{"formula": "3C-carborundum", "sg": "F-43m, #216", "case": "+1% uniaxial strain along [110]", "measured": "unstrained SiC (3C, F-43m): band gap 2.2 eV (bulk)", "xc": "GW (G0W0 from PBE)", "calculated band gap [eV]": 2.13}
{"formula": "cubic strontium dichloride", "case": "+3% biaxial strain in the (001) plane", "measured": "unstrained SrCl2 (Fm-3m): band gap 7.5 eV", "xc": "LAK", "calculated band gap [eV]": 5.45}
{"formula": "silver subfluoride (Ag2F)", "case": "-1% uniaxial strain along [1-100]", "measured": "unstrained Ag2F (P-3m1): band gap 0 eV (a metal, no gap)", "xc": "RPBE", "calculated band gap [eV]": 0.00}
{"formula": "cubic rubidium hydride (RbH)", "sg": "Fm-3m, #225", "case": "on the lattice of CsH", "measured": "unstrained RbH (Fm-3m): optical gap 4.91 eV (at an unstated temperature, by optical transmission)", "xc": "GW (G0W0 from PBE)", "calculated band gap [eV]": 5.27}
{"formula": "trigonal MgZnSe2", "sg": "P3m1, #156", "case": "-0.5% biaxial strain in the (0001) plane", "xc": "HSE06@PBE", "calculated band gap [eV]": 2.67}
{"formula": "rock salt barium monotelluride", "case": "at 3 GPa", "xc": "SCAN", "calculated band gap [eV]": 1.81}
{"formula": "BN", "sg": "F-43m", "case": "+3% biaxial strain in the (110) plane", "measured": "unstrained BN (zinc blende, F-43m): band gap 6.1 eV (indirect)", "xc": "HSE06@PBE", "calculated band gap [eV]": 5.58}
{"formula": "tetragonal ZrWN", "sg": "P4/nmm, #129", "xc": "LAK", "calculated band gap [eV]": 0.00}
{"formula": "O3-NaScO2", "xc": "HSE06", "calculated band gap [eV]": 5.87}
{"formula": "tetragonal NaSnSi", "sg": "P4/nmm, #129", "case": "on the lattice of NaAlSi", "xc": "PBEsol", "calculated band gap [eV]": 0.00}
{"formula": "trigonal GeSi2", "sg": "P3m1, #156", "xc": "HSE06@PBE", "calculated band gap [eV]": 1.09}
{"formula": "B1 caesium fluoride", "measured": "band gap 10.0 eV", "xc": "LDA", "calculated band gap [eV]": 5.35}
{"formula": "MgZnO2", "sg": "P3m1", "measured": "MgZnO2 (alloy, P63mc): band gap 4.5 eV (film)", "xc": "PBE", "calculated band gap [eV]": 1.82}
{"formula": "rutile SnO2", "sg": "P42/mnm", "case": "at 12 GPa", "measured": "SnO2 (P42/mnm): band gap 3.5 eV (n-type electrode)", "xc": "HSE06@PBE", "calculated band gap [eV]": 3.38}
{"formula": "trigonal ScAlN2", "sg": "P3m1, #156", "case": "-3% biaxial strain in the (0001) plane", "xc": "HSE06", "calculated band gap [eV]": 4.30}
{"formula": "InAlP2", "sg": "P-4m2", "case": "on the lattice of GaAlP2", "measured": "Al0.5In0.5P (alloy, F-43m): smallest direct gap 2.69 eV (film, 5 K)", "xc": "GLLB-SC", "calculated band gap [eV]": 2.23}